DFT results

Within MACE-MPA-0 (machine-learned potential), tetragonal Li₂InGaS₄ (lithium indium gallium sulfide) (No. 82) is found to have a G_VRH of 21.79 GPa, an isotropic Young's modulus in the Voigt–Reuss–Hill (VRH) scheme of 55.56 GPa, an elastic stiffness c11 of 59.45 GPa, an elastic stiffness c12 of 27.21 GPa, an elastic stiffness c13 of 34.93 GPa and an elastic stiffness c33 of 58.23 GPa.
Within MACE-MPA-0 (machine-learned potential), hexagonal Mo₆As₅P (No. 189) (remark: without LO-TO splitting) is found to have a highest-frequency Γ mode without LO–TO splitting of 295 cm^-1.
hexagonal V₃N (vanadium nitride) (No. 182) was studied in PBEsol+DMFT, where its maximum dynamically screened moment of a d shell in the paramagnetic state equals 0.249 μ_B, its max. d-shell μ_inst equals 1.856 μ_B and its quasiparticle mass renormalisation equals 1.336.
trigonal SrZrAg₂Zn₂ intermetallic (No. 164) was studied in GGA-PBEsol, where its E_f equals -0.21 eV per atom.
Within MACE-MPA-0 (machine-learned potential), orthorhombic CsRbLi₂Zn₂O₄ (No. 21) (-2% [001] uniaxial strain) is found to have an E_strain of 1.822 meV/atom and a longitudinal stress in uniaxial tension (+) or compression (−) of -1.907 GPa.
rhombohedral ZnSe (zinc selenide) (No. 160) was studied in Stillinger-Weber (force field) (remark: without LO-TO splitting), where its highest-frequency Γ mode without LO–TO splitting equals 338 cm^-1. In the lab, ZnSe (zincblende, F-43m) shows a highest zone-centre phonon of 207 cm⁻¹ (Raman scattering).
Within BEEF-vdW, trigonal Sn₂NiF₆ (tin nickel fluoride) (No. 147) is found to have an incompressibility of 22 GPa.
Within GGA-PBEsol, SrIrNiB2 (I-4m2) is found to have a mean density of states in a window of roughly ±0.2 eV centred on E_F of 0.358 states/eV per atom, a G_VRH of 73.15 GPa, an isotropic Young's modulus in the Voigt–Reuss–Hill (VRH) scheme of 176.4 GPa, an elastic stiffness c11 of 236.4 GPa, an elastic stiffness c12 of 76.54 GPa and an elastic stiffness c13 of 46.68 GPa.
Within r²SCAN, rhombohedral LiAlPb₂O₆ (lithium aluminum lead oxide) (No. 146) is found to have a mean atomic volume of 11.4 Å3/atom.
cubic Sr₂AgAs (strontium silver arsenide) (No. 225) was studied in GGA-PBEsol, where its E_f equals -0.71 eV per atom.
Within WC, B1 SrO is found to have a computed direct band gap of 3.301 eV. In experiments on it, the smallest direct gap is 5.79 eV (NaCl type, single crystal, 2 K, direct gap at X point).
Within PBEsol+SOC, WMn2Pt (P4/mmm) (-0.8% uniaxial strain along [110]) is found to have a mean density of states in a window of roughly ±0.2 eV centred on E_F of 0.794 states/eV per atom, a maximum site-projected spin moment of 1.125 μ_B and a maximum on-site orbital magnetic moment (absolute value) of 0.018 μ_B.